First-principles data

formula, symmetry, case, functional, remark, result, experimental value
InAl5P2As4, Pmm2, -, PBEsol, -, longest In bond length in the first coordination shell 2.588 Å, -
Y2GaAl2N5, R3m, -, LDA, -, ΔE_f -1.36 eV atom⁻¹, -
Pt₈GeSi₇, Pm, "(100) plane strained biaxially by +3%, remaining dimensions unchanged", PBEsol, -, density of electronic states g(E) within roughly 0.4 eV on either side of the Fermi level 0.285 states/eV per atom; total energy per atom referenced to zero strain 32.77 meV/atom; direction-averaged in-plane stress σ_ip (positive for tension) 10.74 GPa, -
manganese arsenide, Pnma, -, PBEsol, -, unit-cell edge length a 5.420 Å; cell length b 3.372 Å; c-axis lattice parameter 5.968 Å; crystal density 7.907 g cm⁻³; average distance from each atom to its closest neighbor 2.334 Å; min. As–1NN distance 2.334 Å, MnAs (P63/mmc): density 6.18 g/cm³
Pb₁₁Bi, Pmm2, -, PBEsol, -, crystal density 11.56 g cm⁻³, -
CdZn₃O₄, P4̄3m, -, PBEsol, -, ΔE_f -1.34 eV atom⁻¹, -
IrCo3GeSi3, R3, -, PBE, -, ΔE_f -0.46 eV atom⁻¹, -
Ge₂N₂O, Cmc2₁, (001)-plane biaxial strain: +0.8%, GLLB-SC, -, calculated E_g 4.63 eV, -
In3Al3N5P, P3m1, on the lattice of Ga3Al3N5P, rev-vdW-DF2, -, density of electronic states g(E) within roughly 0.4 eV on either side of the Fermi level 0.093 states/eV per atom, -
Al₂B₃N₃P₂, Cm, -, PBE, without LO-TO splitting, ω_max(Γ) 944 cm^-1, -
PbSi₃C₄, P3m1, -, PET-OMAD-S (machine-learned potential), -, lowest zone-centre optic mode frequency (negative when imaginary) 84.01 cm^-1, -
R-phase bismuth ferrite, -, external pressure of 4.5 GPa, r²SCAN, -, largest on-site spin moment 3.956 μB, "BiFeO3 (R3c): ordered moment 3.9 μB (for Fe, give or take 0.2, including the spin that spreads onto neighbouring oxygen, at 5 K, by inelastic neutron scattering, on a single crystal)"
MgZnO₂, P3m1, -, vdW-DF2, doubtful: it includes the strain energy of another functional's geometry, ΔE_f -2.38 eV atom⁻¹, -
51R-silicon carbide, -, -, r²SCAN+D3(BJ), -, volume per atom 10.2 A^3/atom, "volume 10.34 Å³/atom (51-layer polytype, diffraction)"
Se₅S, P1, -2% [001] uniaxial strain, r²SCAN+D3(BJ), -, volume per atom 26.6 A^3/atom, -
α-quartz silica, -, (0001)-plane biaxial strain: +0.5%, LDA, -, total energy per atom referenced to zero strain 0.001 meV/atom; direction-averaged in-plane stress σ_ip (positive for tension) 0.396 GPa, -